DFT results

YGaF6 (Fm-3m) by DFT-r2SCAN -> average volume per atom 17 Å^3/atom
Pb3MnS4 (P4/nmm) by DFT-r2SCAN -> average volume per atom 27 Å^3/atom
TlYCo2O6 (P21/m) by r²SCAN+U -> average volume per atom 10 Å^3/atom
LuNi4As2 (P42/mnm) by DFT-r2SCAN -> average volume per atom 14 Å^3/atom
chalcopyrite LiGaTe2 (I-42d) by r²SCAN+D4 -> average volume per atom 30 Å^3/atom
ThPaSb (P4/nmm) by DFT-PBE -> average volume per atom 29 Å^3/atom
Co4NiRh (Amm2) by DFT-r2SCAN -> average volume per atom 11 Å^3/atom
LiCuSi (P63/mmc) by DFT-r2SCAN -> average volume per atom 13 Å^3/atom
NaHS (P21/m) by DFT-r2SCAN -> average volume per atom 17 Å^3/atom
CaBN (Cmcm) by DFT-r2SCAN -> average volume per atom 13 Å^3/atom
Cu(NO3)2 (C2/c) by DFT-r2SCAN -> average volume per atom 15 Å^3/atom [lab value: Cu(NO3)2 (Pmn21): volume = 12.92 Å³/atom (diffraction)]
LiBi3O4Br2 (Amm2) by optB86b-vdW -> average volume per atom 19 Å^3/atom
Rb2CuFeCl6 (Fm-3m) by r²SCAN+rVV10 -> average volume per atom 23 Å^3/atom
PbEu3Te4 (Pmmm) by r²SCAN+rVV10 -> average volume per atom 35 Å^3/atom
GeSi2O6 (I-42m) by DFT-r2SCAN -> average volume per atom 19 Å^3/atom
CeBeSi2 (Cmcm) by DFT-r2SCAN -> average volume per atom 17 Å^3/atom
K5AuO2I2 (Pbam) by DFT-PBE -> average volume per atom 29 Å^3/atom [lab value: volume = 27.84 Å³/atom (diffraction)]
Pb3Th2Si3O13 (P63) by DFT-r2SCAN -> average volume per atom 14 Å^3/atom
CoWCl5 (C2/m) by r²SCAN+U+rVV10 -> average volume per atom 23 Å^3/atom
zircon-type TbAsO4 by DFT-PBE -> average volume per atom 14 Å^3/atom [lab value: volume = 13.24 Å³/atom (diffraction)]
LiAlV2O4 (P2/m) by r²SCAN+U -> average volume per atom 9 Å^3/atom
KCuPdF6 (Pmmm) by DFT-r2SCAN -> average volume per atom 14 Å^3/atom
RhZr2Se6 (P-31m) by DFT-r2SCAN -> average volume per atom 25 Å^3/atom
AsHCl2 (P212121) by r²SCAN+D4 -> average volume per atom 22 Å^3/atom